scheelite HfGeO4, at 5 GPa by r²SCAN -> a 4.821 Å, lattice constant c 10.38 Å, theoretical density 8.674 g/cm³, ⟨d_NN⟩ 1.824 Å, minimum first-shell distance around Hf 2.111 Å, longest center-to-vertex distance in the Hf coordination polyhedron 2.226 Å; vs lab value: HfGeO4 (scheelite, I41/a) at ambient pressure: a = 4.849 Å (X-ray diffraction)
ordered Ta0.5Nb0.5S4 (P422, tetragonal) by PBE -> a 5.554 Å, lattice constant c 6.196 Å, theoretical density 4.608 g/cm³, ⟨d_NN⟩ 2.273 Å
Mo3Nb2HfN6 (P3m1, trigonal) by PBEsol -> a 2.951 Å, lattice constant c 16.34 Å, theoretical density 9.918 g/cm³, ⟨d_NN⟩ 2.158 Å
ordered In0.5Al0.125Ga0.375P0.75As0.25 (Pm, monoclinic) by PBE -> a 7.078 Å, cell parameter along the b axis 4.089 Å, lattice constant c 13.65 Å, theoretical density 4.402 g/cm³, ⟨d_NN⟩ 2.464 Å, conventional unit-cell parameter β 99.98 deg
Al4AsP3 (P-43m) by PBE -> a 5.561 Å, theoretical density 2.663 g/cm³, ⟨d_NN⟩ 2.401 Å
rock-salt HfC (Fm-3m) by PBE -> a 4.652 Å, theoretical density 12.57 g/cm³, ⟨d_NN⟩ 2.326 Å; vs lab value: a = 4.638 Å (fcc), density = 12.3 g/cm³ (rocksalt, 298 K)
HfPbLa2O6 (R-3, rhombohedral), at 3 GPa by PBEsol -> a 6.104 Å, lattice constant c 14.32 Å, theoretical density 8.188 g/cm³, ⟨d_NN⟩ 2.158 Å
Ta2WNbSe8 (P3m1, trigonal), at 6 GPa by PBE+D3(BJ) -> a 3.318 Å, lattice constant c 24.15 Å, theoretical density 9.164 g/cm³, ⟨d_NN⟩ 2.553 Å, avg. NN distance at the Ta site (6 neighbors) 2.562 Å
Al2Ba (Fd-3m, cubic) by r²SCAN -> a 8.511 Å, theoretical density 4.122 g/cm³, ⟨d_NN⟩ 3.182 Å; vs lab value: a = 8.702 Å
ordered Cd0.5Zn0.5S (P3m1, trigonal) by PBEsol -> a 3.937 Å, lattice constant c 6.532 Å, theoretical density 4.581 g/cm³, ⟨d_NN⟩ 2.373 Å, minimum first-shell distance around Zn 2.315 Å, longest center-to-vertex distance in the Zn coordination polyhedron 2.379 Å
WMo3Te8 (Imm2), -1.5% uniaxial strain along [100] by rev-vdW-DF2 -> a 3.482 Å, cell parameter along the b axis 28.22 Å, lattice constant c 6.142 Å, theoretical density 8.212 g/cm³, ⟨d_NN⟩ 2.725 Å, minimum first-shell distance around Mo 2.724 Å
Ni2YB2C (I4/mmm, tetragonal), -2% uniaxial strain along [001] by PBE -> a 3.571 Å, lattice constant c 10.19 Å, theoretical density 6.132 g/cm³, ⟨d_NN⟩ 1.857 Å, minimum first-shell distance around Y 2.525 Å, longest center-to-vertex distance in the Y coordination polyhedron 2.525 Å; vs lab value: unstrained Ni2YB2C (I4/mmm): a = 3.527, c = 10.553 Å (100 K)
Zn3Cs2N2Se (P6/mmm, hexagonal) by PBE -> a 6.325 Å, lattice constant c 7.128 Å, theoretical density 3.826 g/cm³, ⟨d_NN⟩ 2.489 Å, minimum first-shell distance around N 1.826 Å, longest center-to-vertex distance in the N coordination polyhedron 1.826 Å
CdZnTe2 (P3m1), -3% biaxial strain in the (0001) plane by PBEsol -> a 4.278 Å, lattice constant c 7.451 Å, theoretical density 6.089 g/cm³, ⟨d_NN⟩ 2.647 Å, minimum first-shell distance around Te 2.614 Å, longest center-to-vertex distance in the Te coordination polyhedron 2.773 Å
Cu4Ni2Co (Imm2, orthorhombic), +1.5% uniaxial strain along [010] by PBE -> a 2.491 Å, cell parameter along the b axis 3.691 Å, lattice constant c 17.55 Å, theoretical density 8.859 g/cm³, ⟨d_NN⟩ 2.469 Å, minimum first-shell distance around Co 2.456 Å
SeS2 (C2, monoclinic), -2% biaxial strain in the (010) plane by PBE+D3(BJ) -> a 6.991 Å, cell parameter along the b axis 4.396 Å, lattice constant c 9.125 Å, theoretical density 3.390 g/cm³, ⟨d_NN⟩ 2.139 Å, minimum first-shell distance around Se 2.264 Å